P4SeS5 in Cm | PBEsol+D3(BJ) (remark: doubtful: it includes the strain energy of another functional's geometry) | energy of mixing from P2Se3 and P2S3 in the C2/m structure: 3.203 meV/atom
tetragonal rutile vanadium(IV) oxide, (100) facet, 9.1 Å film | r2SCAN meta-GGA | density of states within about 0.2 eV of the Fermi level: 0.323 states/eV per atom | spin polarisation near the Fermi level: 100 % | largest spin moment on one atom: 1.111 μB
PtRu3Ni2Si3 in Amm2, No. 38 | MACE-MPA-0 (machine-learned potential) | elastic Debye temperature: 406.9 K
CdI2-type MgBr2 in P-3m1, sheet, 1 layer | PBE+D3(BJ) | cleavage energy: 0.20 J/m2
Li2Si in R-3m, No. 166, neutral antisite silicon on the lithium sublattice (11-fold site), 24-atom cell, Si-rich | RPBE | formation energy: 0.93 eV
Ta2WMo in C2/m, No. 12 | DFT (PBEsol) | density of states within about 0.4 eV of the Fermi level: 0.697 states/eV per atom
IrMoO5 in Amm2, No. 38, (010) facet, 3.9 Å film | PET-MAD-S 1.6 (machine-learned potential) | surface energy: 0.65 J/m2
Sn2S3Se in Pmc21, No. 26, bismuth incorporated on the selenium sublattice, 1 in 4 | PBE+D3(BJ) (remark: doubtful) | net spin moment of the cell: 0.107 μB | largest spin moment on one atom: 0.026 μB
TaSiC2 in P63mc, No. 186, (11-20) facet, 8.0 Å film | DFT (PBEsol) | surface energy: 2.06 J/m2
ferroelectric sodium nitrite, (010) facet, 8.1 Å film | DFT (PBE) | ionization energy: 6.23 eV
ScInN2 in Pmmn, No. 59, (010) facet, 9.0 Å film | DFT-LDA | surface energy: 1.17 J/m2
CoWP in Pnma, No. 62, (100) facet, 11.6 Å film | rev-vdW-DF2 (remark: doubtful: it includes the strain energy of another functional's geometry) | surface energy: 3.24 J/m2
TlInP2S7 in C2, Ge substituting for P, 25% Ge | HSE06@PBE | calculated gap between filled and empty levels: 1.430 eV | net spin moment of the cell: 1 μB | largest spin moment on one atom: 0.253 μB
In2GaAlO6 in P-6m2, No. 187, neutral missing oxygen atom (next to 1 Ga and 3 In), 30-atom cell, from the pure elements | SevenNet-0 (machine-learned potential) | formation energy: 4.37 eV
TiNbAl4 in Amm2, No. 38, (010) facet, 7.8 Å film | DFT (PBE) | work function: 4.25 eV
Si3C2Ge in Imm2, No. 44 | PET-OMAD-S (machine-learned potential) | lowest optical phonon at the zone centre (negative if imaginary): 182.8 cm⁻¹
SO6I2 in C2/c, No. 15, 2D sheet, 1 layer | PBE+D3(BJ) (remark: doubtful) | formation energy: -0.80 eV/atom
indium monoiodide (InI) in Cmcm, No. 63, (001) facet, 7.0 Å film | DFT-LDA | calculated band gap: 1.85 eV
CaMnCoP2 in I-4m2 | DFT (PBEsol) | formation energy: -0.94 eV/atom
monoclinic GaAlO3 in C2/m, No. 12, (100) facet, 11.7 Å film | DFT (PBE) | calculated smallest direct gap: 3.150 eV; vs observed: GaAlO3 (alloy, R-3c): band gap = 6.45 eV (film, XPS energy-loss onset)
TiCoNiSi3 in R3m, under -1% of biaxial strain in the (0001) plane (on the ordered crystal's own axes) | DFT (PBE) | lattice constant a: 3.802 Å | lattice constant c: 19.71 Å
cubic BZO, arsenic incorporated on the oxygen sublattice, 16.7% As | DFT (PBE) | calculated widest gap near the Fermi level: 0.820 eV | calculated gap between filled and empty levels: 0.000 eV; vs observed: BaZrO3 (Pm-3m): optical gap = 4.76 eV (assuming an indirect gap, at an unstated temperature, from a Tauc plot of transmission, on a single crystal)
Cs3CuS in P63/mmc, No. 194 | DFT (PBE) (remark: doubtful: it includes the strain energy of another functional's geometry) | formation energy: -0.33 eV/atom
c-boron nitride, (110) facet, 5.1 Å film | DFT (PBEsol) | electron affinity: 4.06 eV; vs observed: BN (cubic, F-43m): electron affinity = -0.3 eV
Ge3C in P3m1, No. 156 | DFT-LDA | density of states within about 0.2 eV of the Fermi level: 0.195 states/eV per atom | mean Fermi velocity: 4.534 10⁵ m/s
TiGeSi in C2/c, No. 15, (001) facet, 8.6 Å film | PET-OMAD-S (machine-learned potential) | surface energy: 1.79 J/m2
Sn2Ge3Si3 in P3m1, As substituting for Ge (site 3 of 3), 1 in 12 | DFT-LDA | calculated gap between filled and empty levels: 0.000 eV
Hf2ZrSe6 in P-3m1, neutral Hf-on-Zr antisite, 36-atom cell | HSE06@PBE | calculated widest gap near the Fermi level: 0.924 eV | calculated gap between filled and empty levels: 0.924 eV
Sn2Si2Ge3C in R3m | DFT (PBE) | density of states within about 0.4 eV of the Fermi level: 0.118 states/eV per atom
Ga3AlN4 in P-43m, No. 215, neutral antisite gallium on the aluminum sublattice, 32-atom cell, from the pure elements | SevenNet-l3i5 (machine-learned potential) | formation energy: 1.90 eV
ScCu2GaO4 in P-3m1, No. 164, zinc incorporated on the gallium sublattice, 1 in 4 | r2SCAN+D3(BJ) | substitution energy: 1.61 eV
Sr2LaRuO6 in R-3, No. 148, hafnium incorporated on the lanthanum sublattice, 1 in 4 | DFT (PBEsol) (remark: not the ground state; doubtful) | net spin moment of the cell: 11 μB